First-principles data

Formula	Space group	Case	measured	Theory	Remark	Result
LuNbSe4	P-6m2	molybdenum replacing niobium (Mo_Nb), -1% biaxial strain in the (0001) plane, 1/4 doping	-	vdW-DF-cx	doubtful: it includes the strain energy of another functional's geometry	substitution energy 0.75 eV
tantalum diselenide	C2/m	atomically thin sheet, thickness of 2 layers	TaSe2 (P63/mmc): work function = 5.5 eV (film, 4 layers, in-situ ultraviolet photoemission)	DFT-PBE	-	work function 5.00 eV
chromium(III) oxychloride	Pmmn	atomically thin sheet, thickness of 2 layers	-	rev-vdW-DF2	-	electron affinity 5.17 eV
α-tin monosulfide	Pnma	(1 1 0) surface plane, d_slab = 9.5 Å	bulk SnS (alpha-SnS, orthorhombic Pnma): smallest direct gap = 1.3 eV (single crystal, 300 K, spectroscopic ellipsometry)	HSEsol	-	computed smallest direct gap 1.445 eV
Li4RhH4	I4/m	iridium replacing rhodium (Ir_Rh), substitution level 1/4	-	DFT-PBE	-	density of states within about 0.4 eV of the Fermi level 0.136 states/eV per atom
ordered Ga0.6Al0.4As	R3m	(11-20) surface plane, d_slab = 8.1 Å	-	PBE+D3(BJ)	-	ionization potential 5.02 eV
LuInGaAlO6	Cm	-	-	PBE+D3	doubtful: the cell and its end members may not have kept one structure	energy of mixing from In2GaAlO6 and Lu2GaAlO6 in the Cm structure -2.678 meV/atom
In3Al2P2As3	Cm	(010) surface, 4.1 Å film	-	DFT-PBEsol	-	surface energy 0.57 J/m²
orthorhombic dicobalt carbide	-	(001) biaxial strain, ε_∥ = +3.6%	-	DFT-PBEsol	doubtful	density of states within about 0.4 eV of the Fermi level 1.049 states/eV per atom
W2MoSi6	C2/m	-	-	MACE-MPA-0 (machine-learned potential)	-	shear modulus (Hill average) 193.4 GPa; Young's modulus (Hill average) 474.2 GPa
sodium bismuth fluoride	R-3m	(11-20) surface plane, d_slab = 6.2 Å	-	PBEsol+D3(BJ)	-	electron affinity 2.66 eV
chromium silicon telluride	R-3	atomically thin sheet, thickness of 2 layers	-	r2SCAN+D3(BJ)	-	cleavage energy 0.34 J/m²
3C-germanium carbide	-	arsenic replacing carbon (As_C), substitution level 1/16	-	DFT-r2SCAN	doubtful	net spin moment of the cell 0.331 μB; largest spin moment on one atom 0.007 μB
NbSnS2Se2	Cm	atomically thin sheet, thickness of 2 layers	-	PW91	-	work function 5.57 eV
Te5Se	P2	-	-	DFT-PBE	-	bulk modulus 19 GPa
TiPdSi2	P21/m	-	-	r2SCAN+rVV10	doubtful: it includes the strain energy of another functional's geometry	formation energy -0.50 eV per atom